{"compound": "AlGeAsO6", "space_group": "Pmn21", "method": "hybrid DFT (HSE06)", "computed minimum vertical gap between the valence and conduction bands [eV]": 3.31, "computed SOC-corrected band gap [eV]": 3.31}
{"compound": "triclinic NbLu3O7", "space_group": "P1", "method": "hybrid DFT (HSE06)", "computed minimum vertical gap between the valence and conduction bands [eV]": 4.53, "lab value": "NbLu3O7 (alloy, Fm-3m): band gap 3.8 eV (absorption edge in optical transmission)"}
{"compound": "monoclinic In5P8S5", "space_group": "C2", "method": "hybrid DFT (HSE06)", "computed minimum vertical gap between the valence and conduction bands [eV]": 1.16, "computed SOC-corrected band gap [eV]": 1.14}
{"compound": "double perovskite ZrMgLa2O6", "method": "hybrid DFT (HSE06)", "computed minimum vertical gap between the valence and conduction bands [eV]": 5.94}
{"compound": "rhombohedral W3Pb4Sr11N12", "space_group": "R3", "method": "hybrid DFT (HSE06)", "computed minimum vertical gap between the valence and conduction bands [eV]": 2.05, "computed SOC-corrected band gap [eV]": 1.76}
{"compound": "orthorhombic Na4PtO4H2", "space_group": "Cmmm", "method": "r2SCAN+rVV10", "computed minimum vertical gap between the valence and conduction bands [eV]": 1.47}
{"compound": "monoclinic HgBa2TeO6", "space_group": "C2/m", "method": "hybrid DFT (HSE06)", "computed minimum vertical gap between the valence and conduction bands [eV]": 2.81, "computed SOC-corrected band gap [eV]": 2.10}
{"compound": "monoclinic Bi3Sr8AsTe2", "space_group": "C2", "method": "hybrid DFT (HSE06)", "computed minimum vertical gap between the valence and conduction bands [eV]": 1.63, "computed SOC-corrected band gap [eV]": 1.21}